Computed values

Q: What does PBEsol give for tetragonal K₂SeI₄ [I4/mmm, tetragonal] (+3.38% shear strain between [001] and [110]) (remark: without LO-TO splitting)?
A: The highest phonon wavenumber at q = 0 (without LO–TO splitting) is 156 cm-1.

Task: estimate the PBEsol result for CdZn5Te6 [P3m1] (remark: without LO-TO splitting).
Answer: highest phonon wavenumber at q = 0 (without LO–TO splitting) 198 cm-1

As measured, SnTe (Fm-3m) has a zone-centre TO phonon of 3.2 meV (rock salt, 4 K).
Task: estimate the PBEsol result for rock-salt SnTe [Fm-3m, cubic] (remark: doubtful; without LO-TO splitting).
Answer: highest phonon wavenumber at q = 0 (without LO–TO splitting) 23 cm-1

Q: What does rVV10 give for monoclinic W₂Mo₂Se₇S [Cm, monoclinic] (-1.5% uniaxial strain along [001]) (remark: without LO-TO splitting)?
A: The highest phonon wavenumber at q = 0 (without LO–TO splitting) is 386 cm-1.

Measurements on BaCN2 (tetragonal, I4/mcm) find a highest zone-centre phonon of 1960 cm⁻¹ (powder, FT-IR).
Q: What does PBEsol give for BaCN2 [R-3m] (remark: without LO-TO splitting)?
A: The highest phonon wavenumber at q = 0 (without LO–TO splitting) is 2008 cm-1.

Task: estimate the PET-MAD-S 1.6 (machine-learned potential) result for CsCl-type PdLi [Pm-3m, cubic] (+3% biaxial strain in the (111) plane, other dimensions held) (remark: without LO-TO splitting).
Answer: highest phonon wavenumber at q = 0 (without LO–TO splitting) 376 cm-1

Task: estimate the r²SCAN result for trigonal V₂PbSrO₈ [P-3, trigonal] (remark: without LO-TO splitting).
Answer: highest phonon wavenumber at q = 0 (without LO–TO splitting) 977 cm-1

Q: What does MACE-MPA-0 (machine-learned potential) give for rhombohedral Sn₇S₅SeTe [R3m, rhombohedral] (remark: without LO-TO splitting)?
A: The highest phonon wavenumber at q = 0 (without LO–TO splitting) is 225 cm-1.

Q: What does PBEsol give for hexagonal La₂NaC₃O₉F [P-6m2, hexagonal] (remark: without LO-TO splitting)?
A: The highest phonon wavenumber at q = 0 (without LO–TO splitting) is 1478 cm-1.

Task: estimate the HSE03 result for Cu3PSe4 [P-43m] (remark: without LO-TO splitting).
Answer: highest phonon wavenumber at q = 0 (without LO–TO splitting) 371 cm-1

Task: estimate the HSE06 result for cubic V₄TaZr [F-43m, cubic] (remark: without LO-TO splitting).
Answer: highest phonon wavenumber at q = 0 (without LO–TO splitting) 239 cm-1

Q: What does r²SCAN give for tetragonal Bi₂Zn₂NaK [P4mm, tetragonal] (remark: without LO-TO splitting)?
A: The highest phonon wavenumber at q = 0 (without LO–TO splitting) is 167 cm-1.

Task: estimate the MACE-MPA-0 (machine-learned potential) result for orthorhombic Nb₅TaAsSb₅ [Imm2, orthorhombic] (remark: without LO-TO splitting).
Answer: highest phonon wavenumber at q = 0 (without LO–TO splitting) 218 cm-1

Q: What does r²SCAN give for CuZn2AlTe4 [I-42m] (remark: without LO-TO splitting)?
A: The highest phonon wavenumber at q = 0 (without LO–TO splitting) is 304 cm-1.

Task: estimate the PET-MAD-S 1.6 (machine-learned potential) result for Ti4InSnC2 [P-6m2] (remark: without LO-TO splitting).
Answer: highest phonon wavenumber at q = 0 (without LO–TO splitting) 592 cm-1

Task: estimate the HSE06 result for monoclinic NbLaBa₂O₆ [C2/m, monoclinic] (+2% uniaxial strain along [100], other dimensions held) (remark: without LO-TO splitting).
Answer: highest phonon wavenumber at q = 0 (without LO–TO splitting) 765 cm-1

Q: What does r²SCAN give for monoclinic Hg₂Cd₂SeS₂Te [Pm, monoclinic] (remark: without LO-TO splitting)?
A: The highest phonon wavenumber at q = 0 (without LO–TO splitting) is 259 cm-1.

Q: What does PBEsol give for orthorhombic Ca₄SSe₃ [Cmmm, orthorhombic] (-1.2% biaxial strain in the (001) plane) (remark: without LO-TO splitting)?
A: The highest phonon wavenumber at q = 0 (without LO–TO splitting) is 270 cm-1.

Q: What does PBEsol give for rhombohedral InHf₂N [R-3m, rhombohedral] (remark: without LO-TO splitting)?
A: The highest phonon wavenumber at q = 0 (without LO–TO splitting) is 542 cm-1.

Q: What does PBEsol give for cubic AgCs₂SbBr₆ (remark: without LO-TO splitting)?
A: The highest phonon wavenumber at q = 0 (without LO–TO splitting) is 172 cm-1.

Task: estimate the PET-OMAD-S (machine-learned potential) result for orthorhombic La₃SbTe₂ [Immm, orthorhombic] (remark: without LO-TO splitting).
Answer: highest phonon wavenumber at q = 0 (without LO–TO splitting) 140 cm-1

Q: What does r²SCAN give for monoclinic GaB₃Sb₂As₂ [Cm, monoclinic] (remark: without LO-TO splitting)?
A: The highest phonon wavenumber at q = 0 (without LO–TO splitting) is 621 cm-1.

Q: What does PBEsol give for TiCo2P2 [P-3m1] (remark: without LO-TO splitting)?
A: The highest phonon wavenumber at q = 0 (without LO–TO splitting) is 434 cm-1.

Task: estimate the MACE-MPA-0+D3(BJ) (machine-learned potential) result for InGa3P3As [Amm2] (+0.5% uniaxial strain along [001]) (remark: without LO-TO splitting).
Answer: highest phonon wavenumber at q = 0 (without LO–TO splitting) 361 cm-1

Q: What does MACE-MPA-0 (machine-learned potential) give for Ca2Mg2SiGe [Pmc21] (on the lattice of Sr2Mg2SiGe) (remark: without LO-TO splitting)?
A: The highest phonon wavenumber at q = 0 (without LO–TO splitting) is 231 cm-1.

Q: What does PBEsol give for tetragonal In₂Ba₃O₅Se [P4/mmm, tetragonal] (remark: without LO-TO splitting)?
A: The highest phonon wavenumber at q = 0 (without LO–TO splitting) is 675 cm-1.

Task: estimate the HSE06 result for orthorhombic Mo₅Ta [Cmmm, orthorhombic] (at 5 GPa) (remark: without LO-TO splitting).
Answer: highest phonon wavenumber at q = 0 (without LO–TO splitting) 298 cm-1

Task: estimate the PBEsol result for orthorhombic K₃F₂Br [Immm, orthorhombic] (+1.5% uniaxial strain along [100]) (remark: without LO-TO splitting).
Answer: highest phonon wavenumber at q = 0 (without LO–TO splitting) 223 cm-1

Q: What does PET-MAD-S 1.6 (machine-learned potential) give for In2BP3 [I-4m2] (remark: without LO-TO splitting)?
A: The highest phonon wavenumber at q = 0 (without LO–TO splitting) is 619 cm-1.

Task: estimate the SevenNet-l3i5 (machine-learned potential) result for cubic IrSrNaH₆ [F-43m, cubic] (remark: without LO-TO splitting).
Answer: highest phonon wavenumber at q = 0 (without LO–TO splitting) 2234 cm-1

Task: estimate the PET-OMat-S (machine-learned potential) result for cubic AuPt₆As [Fm-3m, cubic] (on the lattice of Pt6AuSb) (remark: without LO-TO splitting).
Answer: highest phonon wavenumber at q = 0 (without LO–TO splitting) 170 cm-1

Task: estimate the r²SCAN result for PdCuAl2 [P4/mmm] (on the lattice of PdCuZn2) (remark: without LO-TO splitting).
Answer: highest phonon wavenumber at q = 0 (without LO–TO splitting) 357 cm-1